Simulation summary

At the r²SCANh level, HgKTeTl (space group F4̄3m) shows a calculated width of the largest electronic gap close to EF of 1.955 eV and a calculated energy separation between the highest filled and lowest empty states of 1.955 eV.
At the GGA-PBEsol level, a Cd₄Se₃Te(112̄0) slab (space group R3m) (thickness t = 8.7 Å) shows a surface energy σ of 0.29 J/m2.
At the LDA level, B₂Co₂Hf (space group I4/mmm) shows a density of states within about 0.4 eV of the Fermi energy of 0.465 states/eV per atom.
At the rev-vdW-DF2 level, neutral antisite indium on the gallium sublattice (In_Ga) (site 1 of 2) in GaIn₂SSe₂ (space group P3m1) (simulation box of 36 atoms) shows a calculated width of the largest electronic gap close to EF of 0.494 eV and a calculated energy separation between the highest filled and lowest empty states of 0.494 eV.
According to HSE, AsBa₃Hf₃P₅ (space group Cm) has a calculated bandgap of 0.00 eV.
According to HSE, a Mo₅Nb₄Ta(110) slab (space group P4/mmm) (thickness t = 6.8 Å) has a workfunction of 4.70 eV.
At the MACE-MPA-0 (machine-learned potential) level, Cr substituting for Nb (4-fold site) in Nb5Si3 (space group Fmmm) (1 in 20) shows a substitutional energy of 0.56 eV.
At the GGA-PBEsol level, Sc substituting for Ta in TaCr2 (space group Fd-3m) (1 in 8) shows a density of states within about 0.4 eV of the Fermi energy of 0.884 states/eV per atom.
According to GGA-PBEsol, CuIrNi₆ (space group Fmmm) has a V/N of 11.0 Å^3/atom.
At the HSE12s level, a PtY₆Zn₅(010) slab (space group Cmmm) (thickness t = 14.9 Å) shows a density of states within about 0.2 eV of the Fermi energy of 0.557 states/eV per atom.
According to GAM, Cu2ZnO4 (space group R3m) has a density of states within about 0.4 eV of the Fermi energy of 0.726 states/eV per atom.
At the LDA level, a substitutional lead impurity at the tin site (Pb_Sn) in CoSn₂ (cobalt distannide) (space group I4/mcm) (site fraction 1/16) (remark: doubtful: it includes the strain energy of another functional's geometry) shows a substitutional energy of 0.68 eV.
According to PET-OMat-S (machine-learned potential), NiPt₃Si₆V₂ (space group Fmm2) has a V/N of 15.6 Å^3/atom.
At the GGA-PBEsol level, an As₂GaIn₄P₃(100) slab (space group Imm2) (thickness t = 6.2 Å) shows a VBM depth below vacuum of 5.16 eV.
According to GGA-PBEsol, the (001) facet of rutile (titanium dioxide) (thickness t = 5.9 Å) has a VBM depth below vacuum of 6.85 eV. Experimentally, it has an ionisation energy of 7.36 eV (single crystal, (001) face, photoelectron spectroscopy).
According to r²SCAN, an Al₅GaMn₄(100) slab (space group C2/m) (thickness t = 5.9 Å) has a magnetic moment per atom of 1.48 Bohr magnetons per atom.